Crystal; Symmetry; Case; Functional; Remark; Result; experiment
pyrite FeS2; Pa-3; -; DFT-r2SCAN; -; "longitudinal elastic wave velocity 8.31 km s⁻¹; shear wave velocity 5.35 km s⁻¹; Debye characteristic temperature 738 K"; longitudinal speed of sound = 8 km/s (pyrite, average for the mineral), transverse speed of sound = 5.18 km/s (pyrite), Debye temperature = 645 K (pyrite, calorimetric)
TbN; Fm-3m; -; MS2; -; heat of formation -1.7 eV/atom; formation enthalpy = -332 kJ/mol (rock salt)
trigonal (NH4)6Sb4(SO4)3F12; P3; -; DFT-HSE06; of the electrons alone, at long wavelengths; "optical index n 1.53; Δn 0.00812"; -
orthorhombic OsB2; Pmmn; -; rev-vdW-DF2; -; heat of formation -0.2 eV/atom; -
rock-salt NbC; Fm-3m; -; r2SCANh; the same as its TO mode, since it is a metal in this method; zone-center LO phonon frequency 522 1/cm; -
orthorhombic SiSe2; -; -; LAK; -; mean atomic volume 30 Å³ per atom; volume = 28.28 Å³/atom (diffraction)
ErAu2; I4/mmm; -; rVV10; -; heat of formation -0.9 eV/atom; -
Zr2SnC MAX phase; P63/mmc; -; SCAN; -; "G (polycrystalline average) 88.5 GPa; effective isotropic Young modulus Y 219 GPa; effective isotropic Poisson ratio 0.240; elastic modulus C11 246 GPa; elastic modulus C12 73.4 GPa; elastic modulus C13 93.6 GPa"; Young's modulus = 178 GPa
312 MAX phase Ti3GeC2; -; -; BEEF-vdW; -; bulk modulus 174 GPa; bulk modulus = 179 GPa (anvil cell compression)
distorted-rutile NbO2; I4_1/a; -; DFT-HSE06; -; calculated smallest valence-to-conduction band separation at the same k-point 1.61 eV; -
Ba6Al4(B6O13)(B6O14)(BO3)2; P-1; -; vdW-DF-cx; -; "cell length a 7.028 angstrom; b 13.864 angstrom; unit cell dimension c 14.715 angstrom; interaxial angle alpha 86.21 degrees; angle β between lattice vectors a and c 89.12 degrees; unit cell angle ∠(a, b) 83.37 degrees"; -
tetragonal LiYF4; I4_1/a; -; r2SCAN0; -; calculated VBM–CBM gap 11.7 eV; band gap = 10.48 eV
orthorhombic GdScO3; Pnma; structure from r2SCAN relaxation; PBEsol with its own U and V; -; calculated VBM–CBM gap 3.4 eV; -
rhombohedral Bi2Se3; R-3m; -; B3LYP; it relaxed far from the starting structure; mean atomic volume 45 Å³ per atom; volume = 28.38 Å³/atom (diffraction)
monoclinic Cs3Nb2AsSe11; Cc; -; DFT-r2SCAN; -; calculated smallest valence-to-conduction band separation at the same k-point 1.54 eV; -
W18O49; P2/m; -; r2SCAN0; -; heat of formation -2.2 eV/atom; formation enthalpy = -13800 kJ/mol (monoclinic)